DFT results

Li2BiSbS4 (P2/m, no. 10); DFT-HSE06; computed bandgap 1.67 eV
As2O2S (P21/c, no. 14); DFT-HSE06; computed bandgap 3.31 eV
Sr3Pb2Ti6SnO18 (P3m1, no. 156); DFT-HSE06; computed bandgap 2.68 eV
MgBeGeB5 (Cmce); DFT-r2SCAN; computed bandgap 1.65 eV
spinel Lu2CdS4; DFT-HSE06; computed bandgap 2.13 eV; vs experimental value: band gap 2.5 eV (powder, 300 K, optical)
Fe2Zn (Cmcm, no. 63); DFT-r2SCAN; computed bandgap 0.00 eV
LiMg3Ti2B12 (P6mm, no. 183); DFT-r2SCAN; computed bandgap 0.00 eV
NiBe3 (Pm-3m, no. 221); DFT-r2SCAN; computed bandgap 0.00 eV
InRhS3 (R3c, no. 161); DFT-HSE06; computed bandgap 1.11 eV
HgCdZn2S4 (I-42m, no. 121); DFT-HSE06; computed bandgap 2.03 eV
AlGe2Si2As (P3m1, no. 156); DFT-HSE06; computed bandgap 0.98 eV
rubidium chloride (RbCl) (P63/mmc, no. 194); DFT-r2SCAN; computed bandgap 5.19 eV; vs experimental value: RbCl (rocksalt, Fm-3m): band gap 8.2 eV (80 K, direct, Γ15(3/2)-Γ1 interband threshold, optical absorption)
gadolinium metaborate (GdB3O6) (Ibam, no. 72); DFT-HSE06; computed bandgap 6.82 eV
pyrochlore Y2Pt2O7; DFT-HSE06; computed bandgap 3.15 eV
LiGa3SnP4 (R3m, no. 160); DFT-HSE06; computed bandgap 1.63 eV
Ba8Al16O31 (P312, no. 149); DFT-r2SCAN; computed bandgap 2.53 eV